Computed values

r2SCAN meta-GGA run on Li2SO4·H2O (P2_1) finished: average volume per atom = 10.2 Å3/atom [expt.: volume = 10.33 Å³/atom (diffraction)]
r2SCAN meta-GGA run on CsPH2 (P2_1) finished: net magnetic moment μ = 0.00 μ_B/atom
DFT (PBE) run on CuCs5O3 (P4/mmm) finished: VB-edge O(p) orbital fraction = 51 %, Cu-d weight at the VB edge = 43 %
a learned potential, which relaxed it where DFT didn't run on Ga2Cd2Sm (I4/mmm) finished: MLIP-optimized volume = 21.15 Å3/atom, formation energy after relaxation with a machine-learned potential only = -0.443 eV/atom, ML-predicted energy above hull at the ML-relaxed geometry = 14 meV per atom